Calculated properties

We ran PBEsol+SOC on MnNb2O6 [C2/m, No. 12] and found that its theoretical E_gap is 1.27 eV.

We ran LAK on NiAs-type ScTe [P63/mmc] (-2% uniaxial strain along [1-100]) and found that its theoretical E_gap is 0.00 eV.

We ran HSE06 on Ti3N4 [C2/m, No. 12] and found that its theoretical E_gap is 1.08 eV. Experimentally, Ti3N4 (phase not stated) has an optical gap of 0.93 eV.

We ran HISS+SOC on Sc2Sb2S3Te3 [R-3m] and found that its theoretical E_gap is 0.00 eV.

We ran QSGW on GaAlS2Se [Cm] and found that its theoretical E_gap is 3.93 eV.

We ran HSE06 on ordered Al0.5In0.5GaS2Se [P1, No. 1] (+1.6% [010] uniaxial strain) and found that its theoretical E_gap is 1.65 eV.

When LaYO2Te [I4mm, No. 107] is calculated with r2SCAN0, the theoretical E_gap is 3.22 eV.

When LaN [I-43m, No. 217] (lattice parameters set to LaO values) is calculated with HSE06, the theoretical E_gap is 1.07 eV.

When HfVW2 [F-43m, No. 216] is calculated with PBEsol+DMFT, the theoretical E_gap is 0.00 eV.

We ran r2SCAN+D3(BJ) on KLi2F3 [I4/mmm] and found that its theoretical E_gap is 8.21 eV.

When MgBi2O6 [P42/mnm, No. 136] (+2% [001] uniaxial strain) is calculated with HSE06, the theoretical E_gap is 0.90 eV. Measurements on unstrained MgBi2O6 (P42/mnm) find a band gap of 1.8 eV (powder, optical band gap).

When YAgAs [P-6m2, No. 187] is calculated with WC, the theoretical E_gap is 0.00 eV.

We ran r2SCANh on CsLi2P [R-3m] (on the lattice of CsLi2As) and found that its theoretical E_gap is 1.51 eV.

When CoInSn4 [P4/mmm, No. 123] (lattice parameters set to CoAuSn4 values) is calculated with HSEsol, the theoretical E_gap is 0.00 eV.

When Cu3O [P-31m] (at 3 GPa) is calculated with HSE06 (remark: doubtful), the theoretical E_gap is 0.33 eV.

When ordered LiGe2Sb2.5As0.5 [Cm, No. 8] is calculated with optB88-vdW, the theoretical E_gap is 0.00 eV.

We ran HSE06 on Hf2TiGeO8 [Cmm2, No. 35] and found that its theoretical E_gap is 3.81 eV.

We ran DD-r2SCANH on Cs2NaRhI4Br2 [C2/m, No. 12] (lattice parameters set to Rb2NaRhI4Br2 values) and found that its theoretical E_gap is 3.10 eV.

When wurtzite GaP [P63mc] is calculated with HSE06, the theoretical E_gap is 2.19 eV. Experiment gives GaP (P63mc) a band gap of 2.19 eV (nanostructure, film, 10 K, photoluminescence excitation).

When CSi3 [Cmcm, No. 63] is calculated with SCAN+rVV10, the theoretical E_gap is 0.00 eV.

We ran HSEsol on BeZnTe2 [Pmc21, No. 26] and found that its theoretical E_gap is 2.31 eV.

When CdTe [R3m] is calculated with HSE06, the theoretical E_gap is 1.65 eV. Experiment gives CdTe (β, F-43m) a band gap of 1.44 eV (300 K).

We ran PBEsol on ordered HgS0.2Se0.6Te0.2 [Imm2, No. 44] and found that its theoretical E_gap is 0.00 eV.

When BNbO4 [F-43m, No. 216] (+1% isotropic strain within the (001) plane) is calculated with HSE06, the theoretical E_gap is 5.98 eV.